[LDA] Pt2Pb5 [R-3m]: near-Fermi-level density of states (DOS, window half-width ≈ 0.2 eV) = 0.481 states/eV per atom
[PBEsol+DMFT] NaLi2MoO4 [P-421m]: largest paramagnetic-state d-shell local moment at long times = 0.613 Bohr magnetons, max. instantaneous d moment = 1.683 Bohr magnetons, quasiparticle mass renormalization = 1.649
[OFR2] InAl2NSb2 [Cm]: near-Fermi-level density of states (DOS, window half-width ≈ 0.2 eV) = 0.243 states/eV per atom
[r2SCAN] Ir7Ge2Si2 [P3m1]: heat of formation = -0.15 eV atom⁻¹
[rev-vdW-DF2] HfSHCl [R3m] (remark: without LO-TO splitting): highest-frequency Γ mode without LO–TO splitting = 1378 1/cm
[vdW-DF3-opt2] cubic perovskite BaNbO3, at p = 12 GPa: volume = 13.0 Å3/atom; vs measured: BaNbO3 (Pm-3m) at ambient pressure: volume 13.18 Å³/atom (diffraction)
[PET-MAD-S 1.6 (machine-learned potential)] PaRu2In [Fm-3m], +1.6% biaxial strain in the (001) plane: wavenumber of the lowest-lying optical phonon at the Brillouin zone centre (negative if imaginary) = 94.90 1/cm
[PBEsol] CoIn2TiO6 [R3]: heat of formation = -1.85 eV atom⁻¹
[HSE12s] CoNi4Cu2 [C2/m]: net magnetic moment μ = 0.83 μ_B/atom
[SevenNet-l3i5 (machine-learned potential)] RhCo5 [C2/m]: incompressibility = 207 GPa
[HSE06] ScPd2Ga4 [R-3m], under uniaxial strain of -2% in the [11-20] direction: near-Fermi-level density of states (DOS, window half-width ≈ 0.2 eV) = 0.275 states/eV per atom, strain energy = 2.188 meV atom⁻¹, uniaxial stress (+ tensile, − compressive) = -2.175 GPa
[HSE06] BaIrPtO6 [P312]: maximum atom-resolved spin moment = 1.467 Bohr magnetons
[mBEEF] cobalt phosphosulphide (CoPS) [P21/c]: strong optical absorption onset E_onset at 10 μm⁻¹ = 1.875 eV, reflectance at 589 nm = 45.41 %, real refractive index (589 nm) = 4.888, extinction coefficient k at 589 nm = 1.071, real refractive index (193 nm) = 2.095, extinction coefficient k at 193 nm = 2.167
[r²SCAN+rVV10] PtSnSe3 [C2/m] (remark: doubtful): average electron effective mass = 0.33 mₑ
[r²SCAN+rVV10] Fe5Ge [P4/mmm]: heat of formation = 0.00 eV atom⁻¹
[PBEsol] TaCo6Ti5 [Cmmm], at 5 GPa: first-shell Ti bond distance (max.) = 2.572 Å, change in cell volume = -2.553 %